Calculated properties

[r2SCAN] RbCu2VS4 (Ama2, no. 40): lattice parameter a = 7.409 angstrom, b = 18.427 angstrom, lattice constant c = 5.393 angstrom; vs experiment: a = 7.382, b = 18.187, c = 5.413 Å (293 K, diffraction, on the paper's own axes)
[B3LYP] CsErZnTe3 (Cmcm): volume = 39.2 Å3/atom; vs experiment: volume = 35.01 Å³/atom (153 K, diffraction)
[LDA] Tl2Cu2SnS4 (Ibam): calculated E_g = 0.00 eV; vs experiment: band gap = 1.4 eV (powder)
[r2SCAN] TlSe-type TlInTe2: volume = 34.1 Å3/atom; vs experiment: volume = 32.28 Å³/atom (diffraction)
[vdW-DF2] Ru2MnGe (Fm-3m, no. 225): Mn spin magnetic moment m_s = 3.07 μB; vs experiment: ordered moment = 3.8 μB (for Mn, neutron diffraction)
[r²SCAN+D4] SiP2O7 (Pa-3, no. 205): volume = 11.2 Å3/atom; vs experiment: SiP2O7 (P21/c): volume = 10.88 Å³/atom (diffraction)
[PBE+U] TmFeO3 (Pnma): heat of formation = -2.81 eV per atom
[PET-OMat (a learned potential that was trained on PBE), at its own relaxed structure and not DFT's] orthorhombic GeS: heat of formation = -0.25 eV per atom; vs experiment: formation enthalpy = -69 kJ/mol (298 K)
[rev-vdW-DF2] spinel CdCr2O4 (Fd-3m, no. 227): volume = 11.4 Å3/atom; vs experiment: volume = 11.34 Å³/atom (diffraction)
[revPBE+D3] TeCl4 (C2/c): volume = 29.6 Å3/atom; vs experiment: volume = 30.23 Å³/atom (diffraction)
[RPBE] TiS3 (P21/m): highest vibrational frequency at Γ including longitudinal-transverse optical splitting = 552 cm⁻¹
[r²SCANh] Mg7Si4O14(OH)2 (C2, no. 5): B_0 = 150 GPa; vs experiment: Mg1.75SiH0.5O4 (alloy, wadsleyite, Imma): bulk modulus = 153 GPa (single crystal, hydrous; K0' fixed at 4, single-crystal X-ray diffraction)
[PBE0] EuWO4 (I41/a): lattice parameter a = 5.443 angstrom, lattice constant c = 11.970 angstrom; vs experiment: a = 5.411, c = 11.936 Å (scheelite type)
[PBE0] Cr2GeC MAX phase: heat of formation = 0.06 eV per atom
[PBE0] BaTe4O9 (C2/c, no. 15): calculated E_g = 5.11 eV
[OFR2] chalcopyrite ZnSnAs2: heat of formation = -0.22 eV per atom; vs experiment: formation enthalpy = -58.6 kJ/mol